First-principles data

Crystal & Space group & Theory & Remark & Result & observed \\
\hline
URu2Si2 (uranium ruthenium silicide) & I4/mmm & PBE0 & - & lattice constant a 4.157 Å; lattice constant c 9.526 Å & a = 4.196, c = 9.745 Å (diffraction) \\
NaAsS2 & P21/c & r2SCAN-L & - & calculated band gap 1.4 eV & band gap 2.23 eV \\
γ-Si3N4 & - & r2SCANh & - & calculated least direct gap 4.83 eV & band gap 5.05 eV \\
MgS (magnesium sulfide) & F-43m & DFT (PBE) & - & energy of formation -1.4 eV per atom & MgS (Fm-3m): formation enthalpy -79.4 kcal/mol, or -1.72 eV/atom (298 K) \\
Rb4Ge(P2S6)2 & C2/c & hybrid DFT (HSE06) & - & lattice constant a 12.849 Å; lattice constant b 8.374 Å; lattice constant c 24.066 Å; cell angle β 101.89 degrees & - \\
hcp Tc & - & BEEF-vdW & - & bulk modulus 288 GPa & bulk modulus 281 GPa (hcp, polycrystal, 298 K) \\
cubanite (Fe2CuS3) & Pnma & PBE+U & - & lattice constant a 6.338 Å; lattice constant b 11.471 Å; lattice constant c 6.646 Å & a = 6.23, b = 11.12, c = 6.46 Å (diffraction, on the paper's own axes) \\
tetragonal WB & - & DFT (r2SCAN) & - & lattice constant c 16.878 Å & a = 3.115, c = 16.92 Å (α-MoB type, tetragonal) \\
CoCO3 & R-3c & HSEsol & - & isotropic shear modulus 66.1 GPa; isotropic Young's modulus 172 GPa; isotropic Poisson's ratio 0.299; elastic constant C11 286 GPa; elastic constant C12 119 GPa; elastic constant C13 89.2 GPa & - \\
B20 MnSi & P213 & r2SCAN+D4 & - & net moment 1.0 μB per atom & saturation moment per atom 0.2 μB (B20, spontaneous moment per Mn; helimagnetic in zero field) \\
InBr (indium bromide) & Cmcm & B3LYP & it relaxed far from the starting structure & lattice constant a 4.808 Å; lattice constant b 22.090 Å; lattice constant c 4.787 Å & a = 4.46, b = 12.39, c = 4.73 Å (diffraction, on the paper's own axes) \\
EuKPSe4 & P21/m & DFT (LDA) & in its own antiferromagnetic order & net moment 0.0 μB per atom & - \\